Simulation summary

r2SCAN gives TiTaN$_2$ in P6$_3$/mmc an incompressibility of 315 GPa. r2SCAN predicts that Na$_4$Pd$_7$Ga$_6$ in Im-3m has an incompressibility of 83 GPa. r2SCAN gives Mg$_3$CdO$_4$ in Pmmm an incompressibility of 160 GPa. r²SCAN+rVV10 predicts that tetragonal CsZn4As3 in P4/mmm has an incompressibility of 42 GPa. r2SCAN gives V$_3$Fe in Fm-3m an incompressibility of 131 GPa. PBEsol predicts that Sc$_2$Nb$_2$AlC$_2$Cl in P6$_3$/mmc has an incompressibility of 139 GPa. r2SCAN gives KNa3Nb2SbAsO12 in C2/m an incompressibility of 129 GPa. r2SCAN predicts that Mg$_7$Nb$_{18}$O$_{36}$ in Pm has an incompressibility of 139 GPa. r2SCAN gives Ge$_2$Sb in Cmcm an incompressibility of 25 GPa. r2SCAN predicts that Sr$_3$BeO$_4$ in R-3c has an incompressibility of 94 GPa. r²SCAN+rVV10 gives tetragonal Cs2AuN3 in P4/mbm an incompressibility of 18 GPa. r2SCAN gives YNi$_{11}$Si in C2/m an incompressibility of 180 GPa. r2SCAN gives LiZn$_2$AlTe$_4$ in I-42m an incompressibility of 40 GPa. r²SCAN+rVV10 gives Pb$_{11}$In$_6$SnTe$_{12}$I$_6$ in P2 an incompressibility of 29 GPa. r2SCAN gives Ba$_3$Mo$_2$O$_6$N$_2$ in R-3m an incompressibility of 75 GPa. r2SCAN predicts that Fe$_4$CoP$_4$ in Cm has an incompressibility of 131 GPa. r2SCAN gives KPt4 in R-3m an incompressibility of 146 GPa. r2SCAN predicts that Cu$_2$GaAlTe$_4$ in I-4 has an incompressibility of 55 GPa. r2SCAN predicts that CrCoB in Pnma has an incompressibility of 223 GPa. r2SCAN predicts that RbPt$_2$Ge$_2$ in Fmmm has an incompressibility of 36 GPa. r²SCAN+rVV10 predicts that SrPdO$_3$ in P6$_3$cm has an incompressibility of 91 GPa. r²SCAN+rVV10 predicts that Y8Bi5Sn3Te24 in Cm has an incompressibility of 29 GPa. r2SCAN gives Hf$_7$Mo$_9$Si$_8$ in Pm an incompressibility of 202 GPa. LDA gives CaHf$_7$C$_4$N$_4$ in R3m an incompressibility of 254 GPa. r²SCAN+rVV10 predicts that Cd$_3$S$_2$Cl$_2$ in R-3m has an incompressibility of 40 GPa. r2SCAN gives InAl$_4$N$_5$ in P2$_1$ an incompressibility of 196 GPa. r²SCAN+rVV10 predicts that CaSn$_2$O$_3$ in Pnma has an incompressibility of 32 GPa. r2SCAN gives rock-salt ZnO in Fm-3m an incompressibility of 193 GPa. Experimentally, it has a bulk modulus of 191 GPa (powder, 300 K, X-ray P-V-T Birch-Murnaghan fit). r2SCAN gives K2PaSbO6 in Fm-3m an incompressibility of 160 GPa. r2SCAN predicts that Mn$_2$FeOs$_2$Ir in P4/mmm has an incompressibility of 244 GPa. r2SCAN gives Ti$_7$WN$_8$ in P-43m an incompressibility of 304 GPa. r2SCAN gives Pt$_2$GaGe in P2$_1$/m an incompressibility of 152 GPa.